Computed values

According to PET-MAD (on structures that it relaxed, not DFT), the (10-10) NiAs-type PtPb surface has a H2S dissociation barrier starting from the gas-phase molecule, with energies and relaxed structures from a machine-learned interatomic potential of 0.00 eV and an activation energy for H2S* dissociation (ML potential energies and geometries) of 0.26 eV.

At the HSE (32% exact exchange) level, Al48N48 doped with selenium and strained to +1.3% shows an energy relative to the unstrained binaries of 0 meV per cation.

According to DFT (r2SCAN), LaLuO3 (lanthanum lutetium oxide) in R3c, rhombohedral has a shear modulus of elasticity of 64 GPa and a Young's modulus of 166 GPa.

According to HSE06+D3, Pb2(BF4)ClF2 in Cm, monoclinic has an average volume per atom of 16.5 A^3/atom.

According to r2SCAN+rVV10, the (0001) CdI2-type magnesium bromide surface has an ionisation energy of 7.73 eV.

According to DFT (PBE), BaTh2Ir3 in Cmcm, orthorhombic has an average volume per atom of 25.4 A^3/atom.

At the DFT (r2SCAN) level, Si: the Si(001) surface with 1 As, 2 Cl and 2 H added, structure 28cb8e shows a total energy change from the initial state of -5.20 eV.

According to r2SCAN+rVV10, the (010) AcPtSn surface in P21/c, monoclinic has a vacuum work function of 3.32 eV.

At the DFT (r2SCAN) level, Li5O2(OH) in P-1, triclinic shows a ΔEf of -1.84 eV atom⁻¹.

At the DFT (r2SCAN) level, NaNi2Ga in Fm-3m, cubic shows a calculated density of 6.69 g/cm³, an energy relative to competing phases of 401 meV atom⁻¹, a cohesive energy of 3.15 eV atom⁻¹ and a density of states at the Fermi energy of 0.35 per eV per atom.

At the DFT (r2SCAN) level, Na3ZnGaO4 in Pc, monoclinic shows a net magnetization of 0.00 μB/atom.

At the DFT (r2SCAN) level, Cd2GeO4 (cadmium orthogermanate) in Pna21, orthorhombic shows an average volume per atom of 13.1 A^3/atom. As measured, Cd2GeO4 (Pnma) has a volume of 13.54 Å³/atom (diffraction).

At the DD-RSH-CAM level, CsLuO2 in P21/m, monoclinic shows a computed DD-RSH-CAM band gap of 4.63 eV.

At the r2SCAN+rVV10 level, NbS2Br2 in P-1, triclinic shows a net magnetization of 0.00 μB/atom.

According to DFT (r2SCAN), LuAcIr in I4/mmm, tetragonal has a ΔEf of -0.65 eV atom⁻¹.

At the DFT (r2SCAN) level, BaCdSiS4 in Ama2 shows a net magnetization of 0.00 μB/atom.